Al₂InN₄Sc in #82, +2% equibiaxial strain in (001); GGA-PBE; lowest optical phonon frequency at Γ (imaginary shown as negative) 185.7 cm-1; average high-frequency dielectric constant 6.080; isotropically averaged refractive index n(λ → ∞) 2.466; optical anisotropy Δn (ne − no) -0.057
dhcp Ag, -1.2% equibiaxial strain in (0001); GGA-PBEsol; atomic volume 16.4 Å3/atom [measured: unstrained Ag (P63/mmc): volume = 18.04 Å³/atom (diffraction)]
ordered Bi₂Te₀.₅Se₂.₅, atomically thin sheet; r²SCAN (remark: doubtful); EA 4.96 eV
Ga₄In₃P₇ in #160, -4.5% biaxial strain in (0001), no Poisson relaxation; GFN1-xTB (tight binding); E_strained − E_unstrained 55.72 meV per atom; average of the two in-plane principal stresses (tension taken as positive) -9.244 GPa